DFT results

K3CsSe2 in P-3m1 by r2SCAN meta-GGA => atomic volume 41 A^3/atom
delafossite silver cobaltite in R-3m by r2SCAN meta-GGA => atomic volume 11 A^3/atom
CaMnBr4 in Fdd2 by r²SCAN+U => atomic volume 30 A^3/atom
LiSbS2 in R-3m by r2SCAN meta-GGA => atomic volume 20 A^3/atom
CoCuLu2O6 in P21/c by r2SCAN meta-GGA => atomic volume 10 A^3/atom
BiGa2ZnNi2 in R-3m, spin polarization neglected by r2SCAN meta-GGA => atomic volume 17 A^3/atom
CoCuYBaO5 in P4/mmm by r²SCAN+rVV10 => atomic volume 12 A^3/atom
OsNa2O4 in P-62m by r2SCAN meta-GGA => atomic volume 12 A^3/atom
trigonal potassium germanium fluoride by r2SCAN meta-GGA => atomic volume 14 A^3/atom [expt.: volume 14.13 Å³/atom (diffraction)]
potassium triborate (KB3O5) in C2 by HSE06 hybrid DFT => atomic volume 12 A^3/atom
NiFe4Ti3O12 in P1 by r²SCAN+U => atomic volume 10 A^3/atom
HfTl2Se3 in P21/m by DFT (PBE) => atomic volume 30 A^3/atom [expt.: volume 27.78 Å³/atom (296 K, diffraction)]
Rh2ZrY in Fm-3m by r2SCAN meta-GGA => atomic volume 19 A^3/atom
CsCaI2Cl in P4/mmm by r²SCAN+rVV10 => atomic volume 41 A^3/atom
B19 titanium nickelide by r2SCAN meta-GGA => atomic volume 13 A^3/atom [expt.: TiNi (P21/m): volume 13.70 Å³/atom (diffraction)]
Mn2Ca2SbAs3 in Imm2 by r²SCAN+rVV10 => atomic volume 22 A^3/atom
lithium calcium orthosilicate (Li2CaSiO4) in I-42m by r2SCAN meta-GGA => atomic volume 10 A^3/atom [expt.: volume 10.33 Å³/atom (diffraction)]
Ni4MnTh in P-62m by r2SCAN meta-GGA => atomic volume 15 A^3/atom
TiOCl in Pmmn by r²SCAN+U => atomic volume 18 A^3/atom [expt.: volume 17.06 Å³/atom (diffraction)]
Mg3PrTe4 in P3m1 by r2SCAN meta-GGA => atomic volume 34 A^3/atom
Ca3SeS2 in I4/mmm by HSEsol => atomic volume 23 A^3/atom
Rb2AlF5 in P4/mmm by r2SCAN meta-GGA => atomic volume 18 A^3/atom
AlGaN2 in R-3m by r2SCAN meta-GGA => atomic volume 9 A^3/atom
EuGeSbO6 in P312 by r2SCAN meta-GGA => atomic volume 13 A^3/atom
Cu5LaP3 in Cmcm by r2SCAN meta-GGA => atomic volume 15 A^3/atom
Ni2RbCs3O6 in Pm by r²SCAN+U => atomic volume 22 A^3/atom
Co5Na2O10 in P-1 by r²SCAN+U => atomic volume 11 A^3/atom
V2Ti3Sb3 in P63/mcm by DFT (PBEsol) => atomic volume 17 A^3/atom
tungsten dioxydichloride (WO2Cl2) in Cc by r²SCAN+rVV10 => atomic volume 21 A^3/atom
AlScBeS4 in Pnma by r²SCANh => atomic volume 20 A^3/atom
TlLiO2 in P3m1 by r2SCAN meta-GGA => atomic volume 14 A^3/atom
PHCl8 in Cm by r²SCAN+D4 => atomic volume 27 A^3/atom